Simulation summary

G0W0 from r²SCAN gives Li2In2GeSe6 [Cc] (on the r2SCAN+rVV10 structure) a theoretical direct gap Eg^dir of 2.71 eV. As measured, Li2In2GeSe6 (Cc) has an optical gap of 2.3 eV (at an unstated temperature).

r²SCANh predicts that pyrochlore La₂Hf₂O₇ [#227] has a theoretical direct gap Eg^dir of 5.81 eV.

an optimally tuned hybrid predicts that cubic Dy₂O₃ (with r2SCAN cell and atomic positions) (remark: 4f levels left out) has a theoretical direct gap Eg^dir of 6.37 eV. Experiment gives it a band gap of 5.0 eV.

G0W0 from PBE gives monoclinic KSb [#14] (cell and ions relaxed in r2SCAN+rVV10) a theoretical direct gap Eg^dir of 1.39 eV. Experimentally, KSb (P21/c) has a band gap of 0.9 eV.

G0W0 from HSE06 predicts that Nowotny–Juza LiZnP (with r2SCAN cell and atomic positions) has a theoretical direct gap Eg^dir of 2.85 eV.

RPBE gives Ca5(PO4)3F [P63/m] a theoretical direct gap Eg^dir of 5.56 eV.

r²SCAN+rVV10 gives monoclinic Na₃AlF₆ [#14] a theoretical direct gap Eg^dir of 8.07 eV.

PBE+D3 predicts that orthorhombic As₂O₅ has a theoretical direct gap Eg^dir of 1.74 eV.

DFT-HSE06 gives orthorhombic Mg₁₀Si₃O₁₄(OH)₄ [#34] a theoretical direct gap Eg^dir of 7.11 eV.

CAM-B3LYP predicts that zircon DyVO₄ (with r2SCAN cell and atomic positions) (remark: 4f levels left out) has a theoretical direct gap Eg^dir of 7.63 eV. In the lab, it shows a band gap of 3.65 eV (powder, diffuse reflectance).

PBE0 predicts that cubic BaTiO3 [Pm-3m] has a theoretical direct gap Eg^dir of 4.05 eV. Measurements on it find a band gap of 3.41 eV (thermal gap from high-temperature equilibrium conductivity (above 600 C), conductivity minimum vs PO2).

revPBE predicts that defect chalcopyrite CdGa2S4 [I-4] has a theoretical direct gap Eg^dir of 2.05 eV. In the lab, it shows a smallest direct gap of 3.25 eV (thiogallate, 300 K, forbidden transition, optical).

B3LYP predicts that cubic LiCu₃TiS₄ [#215] has a theoretical direct gap Eg^dir of 3.35 eV.

PBE0 gives monoclinic Pb₂NbO₂(SeO₃)₂Cl [#4] a theoretical direct gap Eg^dir of 4.56 eV.

DFT-HSE06 gives orthorhombic NaIn(TeO₃)₂ [#61] (with r2SCAN cell and atomic positions) a theoretical direct gap Eg^dir of 4.34 eV.

PBEsol-1/2 gives tetragonal CsPb₂Br₅ [#140] (cell and ions relaxed in r2SCAN+rVV10) a theoretical direct gap Eg^dir of 4.51 eV.

revPBE+D3 predicts that chalcopyrite MgSiP₂ has a theoretical direct gap Eg^dir of 1.13 eV. As measured, MgSiP2 (I-42d) has a band gap of 2.34 eV (chalcopyrite, UV-vis-NIR transmittance).

DFT (LDA) predicts that orthorhombic InVO₄ [#63] has a theoretical direct gap Eg^dir of 3.19 eV.

r²SCANh predicts that 1T-FeI₂ has a theoretical direct gap Eg^dir of 2.33 eV.

HISS gives cubic MgO [#225] (with r2SCAN cell and atomic positions) a theoretical direct gap Eg^dir of 7.80 eV. Experiment gives it a band gap of 8.0 eV (probably optical gap).

TASK gives gahnite (ZnAl₂O₄) (with r2SCAN cell and atomic positions) a theoretical direct gap Eg^dir of 5.94 eV.

HSE06+D3 gives orthorhombic SrB₄O₇ [#31] a theoretical direct gap Eg^dir of 9.69 eV.

DFT-r2SCAN gives CeRu4P12 [Im-3] a theoretical direct gap Eg^dir of 0.51 eV. As measured, it has a band gap of 0.08 eV (filled skutterudite, NMR).

r²SCANh gives Ba2YInTe5 [Cmc21] a theoretical direct gap Eg^dir of 1.60 eV. Measurements on Ba2YInTe5 (Cmc21) find a band gap of 1.36 eV (powder, diffuse reflectance).